Computed values

Mn<sub>2</sub>MgF<sub>6</sub> (10-11) surface (R-3), 9.2 Å film / LDA+U / calculated band gap: 3.56 eV
NiK<sub>2</sub>F<sub>6</sub> (111) surface (Fm-3m), 14.0 Å film / LDA / calculated band gap: 1.50 eV
Ga<sub>2</sub>Ir (10-10) surface (P-62m), 12.3 Å film / GGA-PBEsol / calculated band gap: 0.00 eV
Ga<sub>2</sub>Fe<sub>3</sub> (10-11) surface (R-3m), 16.7 Å film / GGA-PBEsol / calculated band gap: 0.00 eV
In<sub>4</sub>Mo<sub>2</sub>Sc (I4/mmm) / HSE / calculated band gap: 0.00 eV
Al<sub>4</sub>Ni<sub>2</sub>RhIr (R-3m) / HSE / calculated band gap: 0.00 eV
rock-salt GaTe (110) surface, 8.2 Å film / HSE / calculated band gap: 0.00 eV [lab value: bulk GaTe (layered, C2/m): band gap = 1.66 eV (300 K)]
Ag<sub>3</sub>TeS<sub>3</sub> (P2<sub>1</sub>/m) / HSE / calculated band gap: 0.00 eV
Sn<sub>2</sub>AuLa<sub>5</sub> (Pbam) / HSE / calculated band gap: 0.00 eV
Mn<sub>2</sub>YbGe<sub>2</sub> (I4/mmm) / optB86b-vdW (remark: 4f levels left out) / calculated band gap: 0.00 eV
AlIn<sub>3</sub>GaN<sub>5</sub> (Imm2) / LDA / calculated band gap: 0.38 eV
Ti5C4O (Immm), (010) surface, 8.5 Å film / GGA-PBEsol / calculated band gap: 0.00 eV
CaSrNCl (R3m) / LDA / calculated band gap: 2.05 eV
Ni<sub>4</sub>PtFeMn<sub>4</sub> (110) surface (P4/m), 4.7 Å film / PBEsol+DMFT / calculated band gap: 0.00 eV
Mg2ZnTe3 (Cc), (010) surface, 20.1 Å film / HSEsol / calculated band gap: 2.88 eV
Si<sub>3</sub>Te<sub>4</sub> (C2/m) / mTASK / calculated band gap: 0.00 eV
RuP<sub>3</sub> (001) surface (P-1), 3.6 Å film / SOGGA / calculated band gap: 0.00 eV
AgK<sub>3</sub>H<sub>4</sub> (Imm2) / HSE / calculated band gap: 3.05 eV
Nb<sub>2</sub>NiS<sub>4</sub>Se<sub>2</sub> (C2/m), nanosheet, 1 layer / HSE06+D3(BJ) / calculated band gap: 0.00 eV
LiSbF6 (R-3) / MGGAC / calculated band gap: 6.61 eV
AlAu<sub>3</sub>Mn<sub>2</sub> (P4mm) / optB88-vdW / calculated band gap: 0.00 eV
EuNiGe3 (I4mm), (100) surface, 4.3 Å film / r²SCAN / calculated band gap: 0.00 eV [lab value: bulk EuNiGe3 (I4mm): band gap = 0 eV (metallic, no gap)]
ScYSi (100) surface (I4/mmm), 6.3 Å film / HSE / calculated band gap: 0.00 eV
Al3In3SeSTe4 (Cm, monoclinic) / HSE06+D3 / calculated band gap: 1.98 eV